DFT results

Crystal  Symmetry  Case  Method  Remark  Total magnetic moment per atom [μB per atom]  measured
MnF$_{3}$ (manganese trifluoride)  R$\bar{3}$c  on the lattice of CoF3  WC  -  1.00  -
Fe1 Y3 Zn2  P4/mmm  -  PBEsol+SOC  -  0.19  -
Mg2 Ni1 O3  Immm  -1.5% uniaxial strain along [100]  LDA  -  0.00  -
YTiBr6  R3  -  r²SCAN  -  0.12  -
CaLa2VO6  R-3  -  LDA  -  0.10  -
Ce2TeH4  R-3m  -  optB86b-vdW+SOC  -  0.28  -
Ba2 Cu1 O6 Se1  Fm$\bar{3}$m  -  r²SCAN  -  0.10  -
Co2 Ni1 Ru2  P2/m  -1% biaxial strain in the (001) plane  PBEsol+SOC  -  0.74  -
Co2 In1 Mn1  Fm$\bar{3}$m  -  PBEsol  -  1.07  -
Co1 Mn2 Ni3  P3m1  -  HSE06  -  2.21  -
F1 O1 Tb1  P4/nmm  on the lattice of ErOF  r²SCAN  -  2.00  -
Fe5 Mn3  R32  -  HSE06  -  3.35  -
CsCl-type cobalt monosilicide  Pm$\bar{3}$m  -0.5% uniaxial strain along [001]  MS0  -  0.47  -
SrCuBr4  I4/mcm  -  PBEsol  -  0.08  -
Fe1 Pd1 Pt1 Ta1  I$\bar{4}$m2  +2% biaxial strain in the (001) plane, other dimensions held  HSEsol  -  0.55  -
Hf1 O6 V1 W1  P312  -  rMS-RPBEl  not the ground state  0.33  -
CoSiSO2  Pmc21  at 4 GPa  AM05+U+SOC  -  0.59  -
hcp cobalt metal  P6$_{3}$/mmc  +3% shear strain between [1-100] and [0001]  LDA (VWN)  -  1.54  unstrained Co (P63/mmc): saturation moment per atom 1.72 μB (single crystal, Magnetization curves down to 2.4 K)
Co1 Ni1 Si2 Zr1  I$\bar{4}$m2  -  WC  -  0.10  -
Co5 Nb1  Cmmm  -  PBEsol  -  0.78  -
Nb1 Pt2 Rh2 V1 Zn2  C222  -  r²SCAN  -  0.12  -
TiN (titanium mononitride)  P$\bar{6}$m2  -  LAK  -  0.44  -
NbVF6  I4/mmm  -0.5% uniaxial strain along [110]  PBEsol  -  0.00  -
MnGaSn  I4mm  +1% biaxial strain in the (001) plane  r²SCAN  -  0.00  -
Ba1 Ir1 Ni1 O6 Sr1  F$\bar{4}$3m  -  LDA  doubtful: the cell isn't fully relaxed  0.00  -
S5 Se1 Sn2 V1  P3m1  on the lattice of ZrSn2S5Se  PBEsol  -  0.11  -
Mo2 S1 Se2 Te1  P3m1  on the lattice of Hf2SSe2Te  SCAN+rVV10  -  0.67  -
Mn2SnTe4  Cmmm  -  HSE06  not the ground state  0.00  -
AlB2-type manganese diboride  -  +1.5% uniaxial strain along [1-100]  EV93  -  0.00  unstrained MnB2 (AlB2 type, P6/mmm): saturation moment per atom 0.0833 μB (bulk magnetic measurements)
Ni$_{2}$GeO$_{4}$ (nickel orthogermanate)  Fd$\bar{3}$m  -  optB88-vdW+U  -  0.57  -
Fe3PbSi2  P-6m2  -  AM05  -  0.79  -
Cs2 F5 Fe1  P4/mmm  -  r²SCAN+rVV10  -  0.00  -